{"formula": "Ga₇As₅Sb₂", "sg": "Imm2", "xc": "hybrid DFT (HSE06)", "computed largest gap near EF [eV]": 0.620, "computed energy gap between occupied and unoccupied states [eV]": 0.620}
{"formula": "SrSnS₃", "sg": "Cmcm", "case": "substitutional tellurium impurity at the sulfur site (Te_S) (5-fold site), site fraction 1/18", "xc": "GW (G0W0 from r2SCAN)", "computed largest gap near EF [eV]": 1.039, "computed energy gap between occupied and unoccupied states [eV]": 1.039}
{"formula": "cubic CaSiO3 perovskite", "sg": "Pm-3m", "case": "Ir substituting for Ca, 1 in 7", "xc": "DFT (r2SCAN)", "computed largest gap near EF [eV]": 1.612, "computed energy gap between occupied and unoccupied states [eV]": 1.424}
{"formula": "CaZnO₂", "sg": "Pnma", "case": "neutral calcium-site vacancy (V_Ca), supercell size: 32 atoms", "xc": "DD-RSH-CAM", "remark": "doubtful: the moment doesn't fit the electron count, so bands are partly filled on this k-mesh", "computed largest gap near EF [eV]": 2.869, "computed energy gap between occupied and unoccupied states [eV]": 0.000, "M_tot per cell [μ_B]": 1, "maximum atom-resolved spin moment [μ_B]": 0.392}
{"formula": "MoSSe", "sg": "Pmma", "case": "neutral Se vacancy, 24-atom cell", "xc": "DD-PBE0", "computed largest gap near EF [eV]": 0.466, "computed energy gap between occupied and unoccupied states [eV]": 0.466, "measured": "MoSSe (P3m1): band gap 1.96 eV (film, 1 layer, 13 K, scanning tunnelling spectroscopy)"}
{"formula": "K2GeCl6", "sg": "I4/m", "xc": "hybrid DFT (HSE06)", "remark": "doubtful", "computed largest gap near EF [eV]": 3.394}
{"formula": "Cu₂MoCl₆", "case": "two-dimensional (2D) nanosheet", "xc": "HISS", "remark": "doubtful", "computed largest gap near EF [eV]": 1.527}
{"formula": "zinc blende beryllium telluride", "xc": "hybrid DFT (HSE06)", "computed largest gap near EF [eV]": 2.760, "computed energy gap between occupied and unoccupied states [eV]": 2.760, "measured": "band gap 2.8 eV (zinc blende, 300 K, indirect, optical reflection)"}